First-principles data

compound; space group; case; method; volume [Å³/atom]; measured
Ag4SnBi; F-43m; -; WC; 20.7; -
trigonal TaWNb2C4; No. 156; -; DFT-PBEsol; 11.0; -
triclinic GaAlSTeSe; No. 1; -; PET-OMat-S (machine-learned potential); 27.7; -
cubic Be4Te3O; No. 215; -; DFT (r2SCAN); 17.7; -
trigonal CsPbInCl6; No. 149; -2.4% uniaxial strain along [11-20]; DFT (r2SCAN); 37.2; -
rhombohedral Ge3Sn6C; No. 160; at 3 GPa; PET-OMAD-S (machine-learned potential); 25.6; -
monoclinic Mg6Zr2NbPb3; No. 12; -; MS-B86bl; 21.7; -
orthorhombic NaCuSe; No. 63; at 2 GPa; DFT-PBEsol; 19.8; NaCuSe (P4/nmm) at ambient pressure: volume = 19.11 Å³/atom (diffraction)
rock-salt CaSe; Fm-3m; -; DFT (LDA); 24.3; -
rhombohedral Sr4Ga2Al; No. 166; -; r²SCAN+SOC; 33.8; -
orthorhombic In2Ga3AsSb4; No. 44; -; PET-OMat-S (machine-learned potential); 31.2; -
tetragonal Ir5Pt; No. 123; -; DFT (LDA); 13.9; -